- MoSiC2 in P63mc, -1% biaxial strain in the (10-10) plane: GGA-PBEsol lattice constant c 11.01 Å, density 5.412 g/cm³, mean distance to the nearest neighbour 1.914 Å, shortest distance from Si to its first shell of neighbours 1.866 Å, longest distance from Si to its first shell of neighbours 1.923 Å, strain normal to the (10-10) plane 0.791 %
- Na3SbSeS3 in R3m, -0.75% biaxial strain in the (0001) plane: mBJ electron effective mass 1.17 m_e
- CuMnO2 in P-1, +1.5% uniaxial strain along [001]: GGA-PBE longest distance from Cu to its first shell of neighbours 1.857 Å, mean transverse strain -0.669 %
- ordered W0.5Mo0.5O3 in Pmm2: LDA volume 14 Å³/atom
- AuBO2 in R-3m: MACE-MPA-0 (machine-learned potential) (remark: without LO-TO splitting) highest zone-center phonon 654 cm-1
- CsAu2Br3 in Cmcm: PET-OMat-S (machine-learned potential) lowest optical phonon at the zone centre (negative if imaginary) -43.68 cm⁻¹
- GeSi2 in P3m1: GGA-PBE volume 21 Å³/atom
- Au5Cu3Sn8 in C2/m: r²SCAN density of states within about 0.4 eV of the Fermi level 0.333 states/eV per atom
- Ge2Si in P-3m1: PET-OMAD-S (machine-learned potential) (remark: without LO-TO splitting) highest zone-center phonon 393 cm-1
- Sn3Si7 in R3m, -2.4% biaxial strain in the (0001) plane: GGA-PBEsol lowest optical phonon at the zone centre (negative if imaginary) 42.32 cm⁻¹
- tetragonal BaO2 in I4/mmm: r²SCAN volume 17 Å³/atom [measured: volume 16.52 Å³/atom (diffraction)]
- SbBN2 in Cmm2: r²SCAN+rVV10 density of states within about 0.2 eV of the Fermi level 0.319 states/eV per atom, mean Fermi velocity 4.462 10⁵ m/s
- Ta3W4 in R3, +3% shear strain between [1-100] and [11-20]: PET-MAD-S 1.6 (machine-learned potential) energy relative to the unstrained cell 3.933 meV/atom, shear stress 2.589 GPa
- Zn3As2 in Ia-3, -2% biaxial strain in the (001) plane: PET-OMat-S (machine-learned potential) volume 21 Å³/atom [measured: unstrained Zn3As2 (Pn-3m): volume 19.61 Å³/atom (diffraction)]
- Ti4MoN5 in C2/m, -3% biaxial strain in the (001) plane: SCAN density of states within about 0.2 eV of the Fermi level 0.336 states/eV per atom
- TaWS4 in P-6m2, +3% biaxial strain in the (0001) plane, other dimensions held: LDA density of states within about 0.2 eV of the Fermi level 0.411 states/eV per atom, energy relative to the unstrained cell 28.51 meV/atom, mean in-plane stress, positive in tension 8.281 GPa
- TaNbO5 in Pmm2, +1.12% shear strain between [100] and [001]: GGA-PBE computed band gap 1.9 eV
- Ga4AlP2Sb3 in R3m: r²SCAN (remark: doubtful: it includes the strain energy of another functional's geometry) formation energy -0.3 eV/atom
- B2 CdY: r²SCAN density 6.410 g/cm³, mean distance to the nearest neighbour 3.236 Å, lattice constant a 3.736 Å, mean distance from the Cd site to its 8 nearest neighbours 3.236 Å [measured: a = 3.719 Å (diffraction)]
- HfZr2TiO8 in C222, +1.2% biaxial strain in the (001) plane: SevenNet-0 (machine-learned potential) energy relative to the unstrained cell 2.178 meV/atom, mean in-plane stress, positive in tension 2.090 GPa
- ScBi2GaO6 in R3, -1% uniaxial strain along [0001]: B3LYP computed smallest direct gap 4.781 eV
- Ta2W3CN4 in P-6m2, -1% biaxial strain in the (11-20) plane: r²SCAN density of states within about 0.2 eV of the Fermi level 0.373 states/eV per atom, energy relative to the unstrained cell 5.587 meV/atom, mean in-plane stress, positive in tension -8.004 GPa
- cubic perovskite BaMoO3, at 20 GPa: r²SCAN volume 12 Å³/atom
- ordered IrGe0.5Si0.5 in P21/m: PET-OMat-S (machine-learned potential) volume 15 Å³/atom
- Pt3Hg in Pm-3m: GGA-PBEsol volume 16 Å³/atom
- TaMo2ReS8 in Pmm2, +2% biaxial strain in the (010) plane, other dimensions held: PBE+D3(BJ) computed band gap 0.5 eV
- HfOs2 Laves phase, +1.5% uniaxial strain along [11-20]: MACE-MPA-0 (machine-learned potential) volume 17 Å³/atom
- BaSrHf2O6 in P4/mmm, -1% uniaxial strain along [110]: GGA-PBE electron effective mass 0.48 m_e
- CaMg2Pb in P4/mmm: GGA-PBEsol lowest optical phonon at the zone centre (negative if imaginary) 78.08 cm⁻¹
- orthorhombic platinum silicide: PET-MAD-S 1.6 (machine-learned potential) volume 15 Å³/atom [measured: volume 14.79 Å³/atom (diffraction)]
- LiCuTa2O6 in R3: WC (remark: doubtful: it includes the strain energy of another functional's geometry) formation energy -2.4 eV/atom
- AuInSeTe in P3m1, at 6 GPa: GGA-PBE lattice constant a 4.335 Å, lattice constant c 6.959 Å, density 7.601 g/cm³, mean distance to the nearest neighbour 2.601 Å, shortest distance from Te to its first shell of neighbours 2.830 Å, longest distance from Te to its first shell of neighbours 2.867 Å